DFT results

TaRhNiZn (space group I4̄m2) by BLYP (remark: doubtful: the average over energy may be far from the value at the Fermi level itself, and can even change the other way) => D(E) averaged from about 0.2 eV below to about 0.2 eV above E_F 0.615 states/eV per atom, average v_F 1.687 10⁵ m/s
TiMnFePt (space group Pmmm), +2.4% uniaxial strain along [001] by AM05 => magnetic moment 1.13 Bohr magnetons per atom
BaZnHgGa2 (space group Imm2) by DFT-PBEsol => cell volume per atom 22.8 Å³ per atom
Ta₁₅Ru (space group Pm3̄m), at 2.5 GPa by DFT-r2SCAN => cell volume per atom 17.6 Å³ per atom
cesium vanadium trichloride (space group P6₃/mmc) by DFT-r2SCAN (remark: doubtful: the run may have ended in a false, metastable or unconverged electronic or spin state) => cell volume per atom 26.9 Å³ per atom [experimental value: volume 27.28 Å³/atom (diffraction)]
Hf₂VS₆ (space group R3̄) by rev-vdW-DF2 => magnetic moment 0.11 Bohr magnetons per atom
AuAgSn4 (space group P4/mmm) by DFT-PBEsol => enthalpy of formation -0.07 eV atom⁻¹
Cs₂K₂ZrSe₄ (space group C222) by DFT-r2SCAN => electron effective mass m* 0.57 mₑ